hexagonal AlPt$_{4}$Sc$_{3}$ in P6$_{3}$/mmc, hexagonal by DFT (PBE) → ΔE$_{f}$ -0.91 eV atom⁻¹
orthorhombic LiNiO$_{2}$ in Pmmn, orthorhombic by r2SCAN+U → ΔE$_{f}$ -1.50 eV atom⁻¹; vs lab value: LiNiO2 (R-3m): formation enthalpy -593.2 kJ/mol (powder, 298 K, high-temperature oxide melt drop solution calorimetry)